Simulation summary

formula & space group & case & functional & remark & result & observed \\
\hline
NiAs-type CrTe & - & Br incorporated on the Te sublattice, 16.7% Br substitution & HSEsol & - & total spin moment m$_{s}$ of the cell 25 Bohr magnetons; highest spin moment of any atom 4.070 Bohr magnetons & - \\
wurtzite LiF & P6$_{3}$mc, No. 186 & O incorporated on the F sublattice, substituted fraction x = 1/18 & DFT (PBEsol) & - & substitutional energy 4.5 eV & - \\
GaInPAs & R3m, No. 160 & (11$\bar{2}$0) surface plane, 8.1 Å thick film & PBE+D3(BJ) & - & ionization energy 5.1 eV & - \\
Rh$_{2}$LiAs & Fm$\bar{3}$m, No. 225 & (110) surface plane, 6.2 Å thick film & r2SCAN meta-GGA & - & near-Fermi-level density of states (DOS, window half-width ≈ 0.2 eV) 0.397 states/eV per atom & - \\
TiCuSb & P63/mmc & Hf substituting for Ti, 1 in 12 & PET-MAD-S 1.6 (machine-learned potential) & - & substitutional energy 0.0 eV & - \\
BiPdRbCsAs & Amm2, No. 38 & - & DFT (PBE) & - & ΔE$_{mix}$ vs. Amm2 Cs$_{2}$PdBiAs and Amm2 Rb$_{2}$PdBiAs -1.191 meV atom⁻¹ & - \\
Nb$_{2}$O$_{5}$ & Pbam, No. 55 & - & r2SCAN meta-GGA & - & atomic volume 17 Å^3/atom & Nb2O5 (C2/c): volume 11.91 Å³/atom (diffraction) \\
H$_{4}$PF & P6$_{3}$mc, No. 186 & neutral F vacancy defect, 36-atom host supercell & HSE06@PBE & - & calculated largest energy gap near the Fermi level 2.823 eV; calculated gap between the highest occupied and lowest unoccupied levels 2.230 eV; total spin moment m$_{s}$ of the cell 1 Bohr magnetons; highest spin moment of any atom 0.160 Bohr magnetons & - \\
InScSi$_{2}$O$_{7}$ & C2, No. 5 & - & HSE06+D3(BJ) & - & calculated largest energy gap near the Fermi level 5.492 eV; calculated gap between the highest occupied and lowest unoccupied levels 5.492 eV & - \\
PdLi$_{2}$O$_{2}$ & Immm, No. 71 & (010) surface plane, 3.8 Å thick film & DFT (PBEsol) & - & calculated energy band gap 1.2 eV & - \\
PtCoGeSi & Pmc2$_{1}$, No. 26 & (010) surface plane, 18.1 Å thick film & r2SCAN meta-GGA & - & WF 4.7 eV & - \\
AuMg$_{3}$ & P6$_{3}$/mmc, No. 194 & (0001) surface plane, 8.6 Å thick film & LDA+SOC & doubtful: it includes the strain energy of another functional's geometry & surface energy 1.0 J m⁻² & - \\
SnSi2C3 & P3m1 & neutral C vacancy (site 4 of 6), 36-atom cell, from the pure elements & MACE-MPA-0 (machine-learned potential) & - & formation energy 3.0 eV & - \\
LiTiO2 & I41/amd & - & DFT (PBE) & - & atomic volume 9 Å^3/atom & - \\
chalcopyrite AgInSe2 & I-42d & neutral In vacancy, 32-atom cell, from the pure elements & r²SCAN+D3(BJ) & doubtful: it includes the strain energy of another functional's geometry & formation energy 4.2 eV & - \\
Ti$_{6}$CN$_{5}$ & P$\bar{1}$, No. 2 & P incorporated on the N sublattice (site 1 of 3), substituted fraction x = 1/10 & r2SCAN meta-GGA & - & cell length a 3.054 Å; b 5.289 Å; lattice parameter c 8.074 Å; mean dopant–neighbour distance over the 6 closest atoms 2.301 Å; atomic volume change ΔΩ/Ω$_{0}$ 4.987 % & - \\